{"compound": "monoclinic LaY5N6", "space_group": "C2/m", "system": "Hf dopant on an Y site (Hf_{Y}) (site 2 of 3), 1 out of 20", "method": "vdW-DF2", "calculated largest energy gap near the Fermi level [eV]": 0.431, "calculated HOMO-LUMO gap [eV]": 0.000}
{"compound": "monoclinic Sr2Bi2O5", "space_group": "P21/m", "system": "Zn dopant on a Bi site (Zn_{Bi}) (site 2 of 2), 1 out of 8", "method": "PBE0", "remark": "doubtful", "calculated largest energy gap near the Fermi level [eV]": 2.133}
{"compound": "monoclinic lead metastannate", "space_group": "C2/c", "system": "S dopant on an O site (S_{O}) (site 1 of 3), 1 out of 24", "experiment": "undoped PbSnO3 (Fd-3m): band gap = 2.8 eV (powder, UV-vis diffuse reflectance)", "method": "GW (G0W0@r²SCAN)", "calculated largest energy gap near the Fermi level [eV]": 2.588, "calculated HOMO-LUMO gap [eV]": 2.588}
{"compound": "monoclinic MgTiTa2O8", "space_group": "C2", "system": "Al dopant on a Ti site (Al_{Ti}), 1 out of 4", "method": "DFT (r2SCAN)", "calculated largest energy gap near the Fermi level [eV]": 3.198, "calculated HOMO-LUMO gap [eV]": 0.000}
{"compound": "tetragonal zircon bismuth vanadate", "space_group": "I41/amd", "system": "P dopant on an O site (P_{O}), 1 out of 24", "method": "hybrid DFT (HSE06)", "calculated largest energy gap near the Fermi level [eV]": 1.901, "calculated HOMO-LUMO gap [eV]": 1.901, "net μ_spin per cell [μ_B]": 1, "largest local spin magnetic moment μ_spin [μ_B]": 0.451}
{"compound": "MgSiO3 post-perovskite", "space_group": "Cmcm", "system": "Cr substituting for Si, 25% Cr", "experiment": "undoped MgSiO3 (enstatite, Pbca): band gap = 8.8 eV (300 K, normal-incidence specular reflectance)", "method": "DD-PBE0", "calculated largest energy gap near the Fermi level [eV]": 3.887, "calculated HOMO-LUMO gap [eV]": 3.887, "net μ_spin per cell [μ_B]": 2, "largest local spin magnetic moment μ_spin [μ_B]": 1.813}
{"compound": "monoclinic AgCrTiS4", "space_group": "P2/m", "system": "neutral Cr interstitial (Cr_{i}), calculated in a cell of 28 atoms", "method": "DFT (r2SCAN)", "remark": "doubtful: the moment doesn't fit the electron count, so bands are partly filled on this k-mesh", "calculated largest energy gap near the Fermi level [eV]": 0.416, "calculated HOMO-LUMO gap [eV]": 0.000}
{"compound": "monoclinic SnGe6STe6", "space_group": "Cm", "system": "neutral Ge-site vacancy (V_{Ge}) (site 5 of 6), calculated in a cell of 42 atoms", "method": "DFT (LDA)", "calculated largest energy gap near the Fermi level [eV]": 0.416, "calculated HOMO-LUMO gap [eV]": 0.000}
{"compound": "monoclinic SnTi3O7", "space_group": "P21/m", "system": "Ge dopant on a Sn site (Ge_{Sn}), 1 out of 4", "method": "hybrid DFT (HSE06)", "calculated largest energy gap near the Fermi level [eV]": 2.688, "calculated HOMO-LUMO gap [eV]": 2.688}
{"compound": "orthorhombic ordered InSe0.75S0.25", "space_group": "Pmm2", "system": "neutral Li interstitial (Li_{i}), calculated in a cell of 32 atoms", "method": "HSE06+D3(BJ)", "calculated largest energy gap near the Fermi level [eV]": 1.187, "calculated HOMO-LUMO gap [eV]": 0.000}
{"compound": "hexagonal MgLa3AlS7", "space_group": "P63", "method": "HSE12", "calculated largest energy gap near the Fermi level [eV]": 3.662, "calculated HOMO-LUMO gap [eV]": 3.662}
{"compound": "orthorhombic ZrSnS3Se", "space_group": "Pmn21", "system": "In dopant on a Sn site (In_{Sn}), 1 out of 4", "method": "HSE06+D3(BJ)", "calculated largest energy gap near the Fermi level [eV]": 0.468, "calculated HOMO-LUMO gap [eV]": 0.000}